| compound | symmetry | theory | zero-point lattice expansion ΔV/V [% of volume] | equilibrium volume at 300 K [Å3/atom] | density at 300 K [g/cm³] | static bulk modulus [GPa] | bulk modulus (0 K) [GPa] | bulk modulus (300 K) [GPa] | measured |
|---|---|---|---|---|---|---|---|---|---|
| Sc3MgN | Pm-3m | r2SCAN | 0.60 | 18.56 | 3.10 | 96 | 94 | 93 | - |
| FeB-type lanthanum monosilicide | - | r2SCAN | 0.41 | 26.17 | 5.30 | 70 | 69 | 68 | volume = 25.16 Å³/atom (diffraction), density = 5.43 g/cm³ (X-ray) |